When Na2Si2O5 (P21/c) is measured, the volume is 13.09 Å³/atom (diffraction). DFT (PBE) gives Na₂Si₂O₅ (P4/mmm) a mean atomic volume of 9.9 Å³ per atom.
DFT (PBE) gives WTi₂SnS₈ (C2/m) a mean atomic volume of 21.4 Å³ per atom.
GFN1-xTB (tight binding) gives Ag₃CuI₄ (P-43m) ((110) plane strained biaxially by +0.8%) a mean atomic volume of 34.5 Å³ per atom.
MACE-MPA-0 (machine-learned potential) predicts that AuCuAl₄ (Cccm) (-1.2% [100] uniaxial strain) has a mean atomic volume of 16.2 Å³ per atom.
In experiments on KNbO3 (P4mm), the volume is 12.98 Å³/atom (diffraction). DFT (PBE) gives rhombohedral KNbO₃ a mean atomic volume of 13.4 Å³ per atom.
DFT (PBEsol) predicts that MgZnSn₂O₆ (Cm) has a mean atomic volume of 12.1 Å³ per atom.
SevenNet-0 (machine-learned potential) gives SiC₃ (R3m) a mean atomic volume of 8.1 Å³ per atom.
rSCAN predicts that LiY2Si2 (P4/mbm) has a mean atomic volume of 21.4 Å³ per atom.
Measurements on RuB2 (Pmmn) find a volume of 8.97 Å³/atom (diffraction). PET-OMat-S (machine-learned potential) predicts that RuB₂ (Fddd) has a mean atomic volume of 9.0 Å³ per atom.
As measured, KH (Fm-3m) has a volume of 23.15 Å³/atom (diffraction). MACE-MPA-0 (machine-learned potential) predicts that B1 KH has a mean atomic volume of 22.6 Å³ per atom.
DFT (PBE) predicts that Ba₂RuSnO₆ (P4/mmm) has a mean atomic volume of 13.9 Å³ per atom.
GFN1-xTB (tight binding) gives SnSi₂ (C2/m) a mean atomic volume of 24.9 Å³ per atom.